Calculated properties

Crystal, Symmetry, Case, Method, Remark, Volume [A^3/atom], measured
Hf₂NiSi₂, C2/m, "biaxial ε_∥ = -1.2%, (001) plane", r²SCAN, -, 15.2, -
Au₂I₄NaTl, I222, -, LDA, -, 32.7, -
stannite Cu2HgGeS4, I-42m, -3% biaxial strain in the (110) plane, HSE06, -, 19.4, unstrained Cu2HgGeS4 (I-42m): volume = 19.84 Å³/atom (diffraction)
C8H18N2Se4, C2/m, -, HSE06+D3, -, 12.0, -
C₁₀H₆Ga₂F₄N₄, C2/m, -, PET-OMAD-S+D3(BJ) (machine-learned potential), doubtful: it relaxed to a cell whose proportions differ from the given one's by over 8%, 11.5, -
HfGeO4, Cm, -, MACE-MPA-0 (machine-learned potential), -, 13.1, HfGeO4 (I41/a): volume = 10.34 Å³/atom (diffraction)
C₆HfSi₂Zr₃, P3m1, -, PET-MAD-S 1.6 (machine-learned potential), -, 14.4, -
Cs₃NaTe₄, Immm, -, PBEsol, -, 47.0, -
HfNb₂Si₄Ti, Pmmm, -, HSE06, -, 15.8, -
CoPtSi₄V₂, Pm, -, LDA, -, 12.8, -
zinc-blende GeSn, -, -, PET-OMAD-S (machine-learned potential), -, 28.5, -
RuAg2O2F4, C2/m, -, LDA, -, 13.6, -
AlKTe₂, P4₂/m, -, SevenNet-l3i5+D3(BJ) (machine-learned potential), -, 45.5, -
AlGaO₂Sr₆, I4/mmm, -, BEEF-vdW, -, 28.0, -
MoNi₃, R3̄m, -, r²SCAN, -, 12.0, MoNi3 (Pmmn): volume = 11.90 Å³/atom (diffraction)
CInW₂, P6₃/mmc, -, PBEsol, -, 14.4, -
AgF₆Rb, R3̄, -, r²SCAN, -, 15.4, -
C₂P₂VZr₃, P3̄m1, -, HSE06, -, 14.3, -
CaCdAl4Ge2, R-3m, -, PET-OMat-S (machine-learned potential), -, 21.9, -
Ni2Mo2Si3Ge, P4mm, -, HSE06, -, 12.9, -
Ga₅In₂P₅Sb₂, R3m, under 1 GPa, r²SCAN, -, 23.8, -
Mo₈V, I4/mmm, -, LDA, -, 14.8, -
Co₄GePtSi₄V₂, I4mm, under 7.5 GPa, r²SCAN, -, 11.4, -
As₂O₆Sr, P3̄1m, under 7.5 GPa, r²SCAN, -, 11.8, -
AlCo₃Ru₃, R3m, "ε_[0001] = -3.6%, uniaxial", r²SCAN, not the ground state; doubtful, 12.6, -
Ag10Au2In3Sn, Pmmm, -, PBEsol, -, 17.9, -
CoIrMo₄Si₂, P4̄m2, -, PBEsol, -, 13.7, -
Mn₂V₂W, R3̄m, -, r²SCAN, -, 12.6, -
Si₂Sn, Pm, -, PBEsol, -, 24.3, -
CMn₂, C2/m, spin-parallel state, PBEsol, -, 9.5, -
Bi₄O₃Te₃, R3m, -, MACE-MPA-0+D3(BJ) (machine-learned potential), -, 24.1, -
Ca₃Co₂O₆, R3̄c, -, PBEsol, -, 10.9, -